Calculated properties

MoW3 [P2/m, monoclinic], -1.5% axial strain in the [100] direction; TPSS; electronic DOS in a window of about ±0.2 eV centered on the Fermi energy 0.485 states/eV per atom
SbSe5Ta [I4mm, tetragonal]; LDA; electronic DOS in a window of about ±0.2 eV centered on the Fermi energy 0.441 states/eV per atom
PtTe2 [P-3m1]; r2SCAN; electronic DOS in a window of about ±0.2 eV centered on the Fermi energy 0.396 states/eV per atom; average Fermi velocity 5.978 10⁵ m/s
GeRh [F-43m, cubic]; r2SCAN; electronic DOS in a window of about ±0.2 eV centered on the Fermi energy 0.368 states/eV per atom; average Fermi velocity 8.921 10⁵ m/s; ΔE (vs. Pm-3m phase) 170.4 meV/atom
LiMg2Ag [Fm-3m], +0.75% uniaxial strain along [111]; PW91; electronic DOS in a window of about ±0.2 eV centered on the Fermi energy 0.345 states/eV per atom; average Fermi velocity 10.30 10⁵ m/s; strain energy E_s 0.281 meV/atom; axial stress under uniaxial loading (tensile positive) 0.682 GPa
Cu5Ir [R-3m, rhombohedral]; r2SCAN+rVV10; electronic DOS in a window of about ±0.2 eV centered on the Fermi energy 0.559 states/eV per atom
Ge9Pb [R3m, rhombohedral]; r2SCAN; electronic DOS in a window of about ±0.2 eV centered on the Fermi energy 0.074 states/eV per atom
MoTe2, sheet, +3% biaxial strain in its plane; r2SCAN (remark: doubtful); electronic DOS in a window of about ±0.2 eV centered on the Fermi energy 0.169 states/eV per atom
CoCuSi4 [R-3m], +1.5% biaxial strain in the (0001) plane; PBE; electronic DOS in a window of about ±0.2 eV centered on the Fermi energy 0.292 states/eV per atom; strain energy E_s 4.919 meV/atom; mean in-plane stress σ_∥ (positive = tensile) 3.629 GPa
CuS2Zn [P3m1, trigonal], (0001)-plane biaxial strain: +3%, cell clamped out of plane; PBE; electronic DOS in a window of about ±0.2 eV centered on the Fermi energy 0.567 states/eV per atom; average Fermi velocity 3.326 10⁵ m/s; strain energy E_s 16.73 meV/atom; mean in-plane stress σ_∥ (positive = tensile) 4.453 GPa
V3NbC4 [Cmmm], on the lattice of Ta3NbC4; r2SCAN+rVV10; electronic DOS in a window of about ±0.2 eV centered on the Fermi energy 0.615 states/eV per atom
Al3Ir [P63/mmc, hexagonal]; PBE; electronic DOS in a window of about ±0.2 eV centered on the Fermi energy 0.293 states/eV per atom
RhCu [Cmmm]; PBEsol; electronic DOS in a window of about ±0.2 eV centered on the Fermi energy 1.270 states/eV per atom; average Fermi velocity 3.476 10⁵ m/s
CrS3Sb, 2D form, biaxially strained in plane by -2.4%; WC; electronic DOS in a window of about ±0.2 eV centered on the Fermi energy 0.356 states/eV per atom; spin polarization around the Fermi energy 87.74 %; highest spin moment of any atom 3.104 μB; strain energy E_s 6.091 meV/atom; avg. in-plane σ_2D (tension > 0) -1.865 N/m
AlRhRu [I4mm, tetragonal], cell parameters taken from RuCuAl; PBE; electronic DOS in a window of about ±0.2 eV centered on the Fermi energy 1.413 states/eV per atom; average Fermi velocity 2.180 10⁵ m/s
Heusler VMn2Al [Fm-3m]; PBE (remark: doubtful); electronic DOS in a window of about ±0.2 eV centered on the Fermi energy 0.726 states/eV per atom; average Fermi velocity 2.118 10⁵ m/s; spin polarization around the Fermi energy -96.04 %; highest spin moment of any atom 1.401 μB; vs experimental value: ordered moment 1.5 μB (for Mn, give or take 0.3, by neutron diffraction)